Computed values

formula; symmetry; measured; theory; V/N [Å³/atom]
PrSmThAl₄; Imm2; -; DFT (r2SCAN); 25.9
alpha-quartz-type GaAsO₄; P3₁21; volume 13.61 Å³/atom (173 K, diffraction); r²SCAN+rVV10; 13.3